{"formula": "cubic BaSrZrSnO6", "sg": "F-43m", "xc": "DFT-LDA", "bulk modulus K [GPa]": 173}
{"formula": "(101)-oriented tetragonal Ni2TlS2 surface", "sg": "I4/mmm", "case": "10.7 Å film", "xc": "DFT-LDA", "E_vac − EF [eV]": 5.0}
{"formula": "trigonal Ta2W2CN3", "sg": "P3m1", "case": "substitutional O on the N site (next to 6 W), 1 in 12", "xc": "DFT (PBEsol)", "density of states within about 0.4 eV of the Fermi energy [states/eV per atom]": 0.269}
{"formula": "platinum", "xc": "DFT (PBE)", "longitudinal sound velocity vl (polycrystalline) [km s⁻¹]": 3.940, "transverse sound velocity vt of the polycrystalline aggregate [km s⁻¹]": 1.617, "θD from elastic constants [K]": 218.0, "observed": "longitudinal speed of sound = 3.96 km/s (polycrystal, 293 K), transverse speed of sound = 1.67 km/s (298 K), Debye temperature = 240 K (compiled low-temperature limit)"}
{"formula": "(110)-oriented cadmium telluride surface", "case": "9.2 Å film", "xc": "revPBE", "remark": "doubtful: it includes the strain energy of another functional's geometry", "surface energy [J m-2]": 0.1}
{"formula": "BiSbSeTe2", "case": "substitutional Si on the Sb site in a sheet, 1 in 4", "xc": "LAK", "remark": "doubtful", "VBM depth below vacuum [eV]": 4.6}
{"formula": "(010)-oriented orthorhombic SnGeN2 surface", "sg": "Ima2", "case": "3.8 Å film", "xc": "SCAN", "remark": "doubtful: it includes the strain energy of another functional's geometry", "surface energy [J m-2]": 1.2}
{"formula": "monoclinic PdNi", "sg": "C2/m", "xc": "EAM (force field)", "bulk modulus K [GPa]": 155}
{"formula": "(100)-oriented tetragonal TiNbO4 surface", "sg": "I-4m2", "case": "3.9 Å film", "xc": "DFT (PBE)", "E_vac − EF [eV]": 4.0}
{"formula": "half-Heusler TaFeSb", "sg": "F-43m", "xc": "r2SCAN meta-GGA", "unit cell dimension a [Å]": 5.917, "ρ [g cm⁻³]": 11.50, "avg. NN distance rNN [Å]": 2.562, "mean interatomic distance between antimony and its 4 nearest neighbouring atoms [Å]": 2.562, "observed": "a = 5.938 Å (cubic half-Heusler, ceramic, powder XRD)"}
{"formula": "monoclinic GeSnO4", "sg": "P21/c", "case": "neutral vacancy on the Ge sublattice, 36-atom cell", "xc": "r2SCAN meta-GGA", "calculated largest spacing between adjacent energy levels near the Fermi level [eV]": 1.306, "calculated occupied-unoccupied gap [eV]": 0.075}
{"formula": "TaMo4", "case": "(0001) film, about 14 Å thick ({111} on the underlying cubic axes), with Nb for the outermost Mo", "xc": "DFT (PBE)", "E_vac − EF [eV]": 3.5}
{"formula": "orthorhombic GeSi15", "sg": "Amm2", "case": "substitutional P on the Si site (site 4 of 8), 1 in 30", "xc": "DFT (PBEsol)", "remark": "doubtful", "substitution energy [eV]": 0.1}
{"formula": "kesterite-type CZTS", "case": "neutral vacancy on the Cu sublattice (site 1 of 2), 32-atom cell", "xc": "DFT (PBE)", "average outward movement of the atoms coordinating the defect site [Å]": -0.034, "displacement d_max of the most displaced host atom [Å]": 0.077}
{"formula": "CaAl2Ge2", "sg": "P-3m1", "xc": "PET-MAD-S 1.6 (machine-learned potential)", "atomic volume [Å³/atom]": 22, "observed": "volume = 21.68 Å³/atom (293 K, diffraction)"}
{"formula": "YCu", "sg": "Pm-3m", "case": "(110) surface, 12.1 Å film", "xc": "DFT (PBEsol)", "surface energy [J m-2]": 1.2}
{"formula": "monoclinic YScSi2O7", "sg": "C2/m", "case": "neutral Si interstitial, 44-atom cell", "xc": "DFT-LDA", "calculated largest spacing between adjacent energy levels near the Fermi level [eV]": 2.313, "calculated occupied-unoccupied gap [eV]": 1.381}
{"formula": "B1 scandium phosphide", "case": "substitutional Hf on the Sc site, 1 in 16", "xc": "DFT (PBEsol)", "substitution energy [eV]": 0.0}
{"formula": "cubic germanium nitride", "sg": "I-43d", "xc": "DFT (PBEsol)", "unit cell dimension a [Å]": 6.812}
{"formula": "(11-20)-oriented rhombohedral iron palladium surface", "sg": "R-3m", "case": "9.5 Å film", "xc": "DFT (PBE)", "total magnetic moment per atom [μB per atom]": 1.6}
{"formula": "BePbAsP", "sg": "R3m", "xc": "DFT (PBEsol)", "atomic volume [Å³/atom]": 22}
{"formula": "cubic Be4CuCd", "sg": "F-43m", "case": "neutral Cu antisite on the Be site, 24-atom cell", "xc": "DFT (PBE)", "average outward movement of the atoms coordinating the defect site [Å]": 0.032, "displacement d_max of the most displaced host atom [Å]": 0.055}
{"formula": "rhombohedral antimony telluride", "sg": "R-3m", "case": "nanosheet, 1 layer", "xc": "PBE+D3(BJ)", "avg. NN distance rNN [Å]": 3.023, "height difference Δz between the highest and lowest atoms [Å]": 7.406, "unit cell dimension a [Å]": 4.236}
{"formula": "spinel CdGa2O4", "sg": "Fd-3m", "case": "neutral Cd-on-Ga antisite, 28-atom cell", "xc": "DFT (PBEsol)", "total spin magnetic moment of the cell [μB]": 0.998, "highest spin magnetic moment among all atomic sites [μB]": 0.135}
{"formula": "MgZnI4", "sg": "P2/m", "xc": "PET-OMAD-S+D3(BJ) (machine-learned potential)", "heat of formation [eV per atom]": -1.1}
{"formula": "orthorhombic WPtPd", "sg": "Imm2", "case": "neutral Pd antisite on the W site, under -1.2% of biaxial strain in the (001) plane (on the ordered crystal's own axes), 27-atom cell, from the pure elements", "xc": "AM05", "remark": "doubtful: it includes the strain energy of another functional's geometry", "energy of formation [eV]": 0.7}
{"formula": "tetragonal CeAgSb2", "sg": "P4/nmm", "xc": "DFT (PBEsol)", "total magnetic moment per atom [μB per atom]": 0.1, "observed": "saturation moment per atom = 0.1 μB (tetragonal ZrCuSi2 type, single crystal, 2 K, SQUID magnetometry)"}
{"formula": "thenardite (sodium sulfate)", "xc": "DFT (PBE)", "heat of formation [eV per atom]": -1.8, "observed": "formation enthalpy = -1384.5 kJ/mol (298 K)"}
{"formula": "(100)-oriented t-zirconia surface", "case": "7.2 Å film", "xc": "DFT-LDA", "VBM depth below vacuum [eV]": 6.2}
{"formula": "rhombohedral Zn2SnGeO6", "sg": "R3", "case": "neutral Sn antisite on the Zn site (site 2 of 2), 40-atom cell, from the pure elements", "xc": "DFT (PBE)", "energy of formation [eV]": 2.1}
{"formula": "Ni", "sg": "Fm-3m", "case": "(311) surface, 14.5 Å film", "xc": "DFT (PBE)", "E_vac − EF [eV]": 4.3, "observed": "Ni (Fm-3m): work function = 5.15 eV (clean metal electrode)"}
{"formula": "orthorhombic HfZrNb2O8", "sg": "Pmm2", "xc": "DFT (PBEsol)", "density of states within about 0.4 eV of the Fermi energy [states/eV per atom]": 0.481}